Simulation summary

Compound; Symmetry; System; experiment; Method; Result
Mo₂S₈VW; P3m1, No. 156; -; -; PBE+D3(BJ); "length of lattice vector a 3.148 Å; c-axis lattice parameter 23.91 Å; density 5.530 g/cc; mean distance to the closest neighbouring atom 2.386 Å; shortest W nearest-neighbour distance 2.405 Å; largest W–ligand distance in the first coordination shell 2.406 Å"
DyFe₆Sn₆; Cmcm, No. 63; -; DyFe6Sn6 (Cmmm): volume 17.04 Å³/atom (diffraction); GGA-PBE; mean atomic volume 17.5 Å3/atom
ilmenite-type LiNbO3; R-3; -1.2% biaxial strain in the (10-10) plane; unstrained LiNbO3 (ferroelectric, R3c): optical gap 3.78 eV (direct, optical absorption); GGA-PBE; theoretical VBM–CBM gap 3.92 eV
ordered Sc₀.₈Al₀.₂N; R3̄m, No. 166; biaxial ε∥ = +2%, (0001) plane; -; GGA-PBE; strain perpendicular to the (0001) plane -0.787 %